DFT results

When VCsBr3 (P63/mmc) (+1.5% equibiaxial strain in (0001)) is calculated with PBEsol, the atomic volume is 31.6 Å^3/atom. As measured, unstrained VCsBr3 (P63/mmc) has a volume of 31.36 Å³/atom (diffraction).

We ran PBE+U on melilite-type MnEu2Si2O7 and found that its enthalpy of formation is -3.18 eV per atom.

We ran SevenNet-l3i5 (machine-learned potential) on HfZrCa2O6 (P4/mmm) and found that its atomic volume is 14.1 Å^3/atom.

When SrCsBr3 (Pnma) (uniaxial [010] strain of -0.75%) is calculated with PBEsol, the atomic volume is 39.4 Å^3/atom.

When SnGeSi6 (P1) (P1 order with 56% unlike pairs) is calculated with revTPSS (remark: doubtful: it includes the strain energy of another functional's geometry), the energy relative to the Cm ordering is 1.514 meV per atom.

When 18R-ZnS (+0.5% equibiaxial strain in (0001)) is calculated with PBE, the atomic volume is 20.3 Å^3/atom. When unstrained ZnS (P63mc) is measured, the volume is 19.81 Å³/atom (diffraction).

When CaAl2Si2-type BaCd2As2 (P-3m1) is calculated with RPBE+D3 (remark: doubtful: it includes the strain energy of another functional's geometry), the enthalpy of formation is -0.62 eV per atom.

When WReS2Se2 (P-6m2) (uniaxial [1-100] strain of +2%) is calculated with LDA, the N(E_F) is 0.442 states/eV per atom.

We ran PBEsol on Bi2P2Se3 (R-3m) and found that its enthalpy of formation is 0.06 eV per atom.

When wurtzite BP is calculated with RPBE, the calculated energy gap is 1.35 eV. Experiment gives BP (F-43m) a band gap of 2.0 eV (300 K).

When rhombohedral NiSe is calculated with LDA, the calculated energy gap is 0.00 eV.

We ran r2SCAN on BrF3 (Cmc21) (ε = +3% along [001], all other strain components zero) and found that its calculated energy gap is 2.76 eV.